DFT results

InCu5Sn2 (Pmm2) by LDA -> calculated band gap 0.00 eV
SnAsO4 (I-4m2) by PBEsol -> calculated band gap 0.00 eV
HfSSe (C2/m), at 3 GPa by r2SCAN+rVV10 -> calculated band gap 0.65 eV
Ti (Cccm) by PBEsol -> calculated band gap 0.00 eV; vs measured: Ti (P63/mmc): band gap 0 eV (a metal, no gap)
In3Ga2P3Sb2 (Imm2) by r²SCAN (remark: doubtful: the gap is so narrow that the bands may be crossed or inverted) -> calculated band gap 0.14 eV
GeSi8C3 (P3m1) by HSE06 -> calculated band gap 0.00 eV
C16H11N3 (P-1) by r2SCAN+D3(BJ) -> calculated band gap 1.96 eV
MnGeTe3 (R-3), ferromagnetic by HSE06 -> calculated band gap 0.00 eV
MgZn2O3 (P-3m1), +1.6% biaxial strain in the (0001) plane by mBJ -> calculated band gap 3.34 eV; vs measured: MgZn2O3 (alloy, P63mc): band gap 3.99 eV (film, optical transmission)
COSe (R3m) by mTASK -> calculated band gap 5.66 eV
B1 CdO by HSE06 -> calculated band gap 0.90 eV; vs measured: band gap 0.84 eV (rocksalt, 300 K, indirect)
ScIn2Se4 (Imma), in the unit cell of ScIn2S4 by PBEsol -> calculated band gap 0.00 eV
Rb4KNaLi2Te4 (I-42m), in the unit cell of Rb4NaAgLi2Te4 by HSE06 -> calculated band gap 3.13 eV
KGaSnS4 (I-4) by DD-r2SCANH -> calculated band gap 4.25 eV; vs measured: KGaSnS4 (cubic, Pa-3): band gap 2.1 eV
Al2Ga2N2PAs (Amm2), Amm2 configuration, 67% heteroatomic pairs by TM -> calculated band gap 0.00 eV
Ta2MoS4Se2 (P-6m2) by HSE06 -> calculated band gap 0.00 eV
MgIrNiGa (F-43m) by PBEsol+DMFT -> calculated band gap 0.00 eV
Pb4SSeTe2 (Imma), +4.5% [010]/[001] shear strain by AM05 -> calculated band gap 0.39 eV
Ta2MoSe4Te2 (P3m1), +4.5% (0001) biaxial strain by HSE12s+SOC -> calculated band gap 0.00 eV
Sr2Zn2As3 (C2/m), -3.6% biaxial strain parallel to (001), zero out-of-plane strain by r²SCAN -> calculated band gap 0.24 eV
Mg2Sn5S5Se2 (R3m) by HSE06 -> calculated band gap 0.00 eV
MoN (P6_3/mmc), -1.5% (11-20) biaxial strain by r²SCAN -> calculated band gap 0.00 eV; vs measured: unstrained MoN (hexagonal, ordered, P63mc): band gap 0 eV (a metal, no gap)
Ag2CdSnTeS2Se (Cm), uniaxial strain ∥ [010]: +2.4% by MS2 -> calculated band gap 0.16 eV
NbMo3 (Immm) by HSE06 -> calculated band gap 0.00 eV
Ba2MnB2O6 (C2/m), magnetic moments reversed on every other (110) plane by vdW-DF-cx -> calculated band gap 2.27 eV
baddeleyite-type TiO2 by HSE06 -> calculated band gap 3.71 eV; vs measured: TiO2 (anatase, I41/amd): band gap 3.2 eV (bulk value)
Mg2SnHg2S5 (R3m), at 12 GPa by BEEF-vdW -> calculated band gap 0.00 eV
CoPt3Al12 (P4/mmm), -0.75% biaxial strain in the (001) plane by HSE06 -> calculated band gap 0.00 eV
La5Nb2O12 (C2/m), +2.25% uniaxial strain along [100] by optPBE-vdW -> calculated band gap 0.00 eV
Pb2RuTaO6 (P4/mmm), at 15 GPa by HSEsol -> calculated band gap 0.00 eV
alpha-cristobalite GeO2 (P41212) by vdW-DF-cx -> calculated band gap 3.35 eV; vs measured: GeO2 (rutile, P42/mnm): band gap 4.68 eV (10 K, optical absorption)
Pd4In3 (R-3), uniaxial strain ∥ [1-100]: +1.5% by HSE12s -> calculated band gap 0.00 eV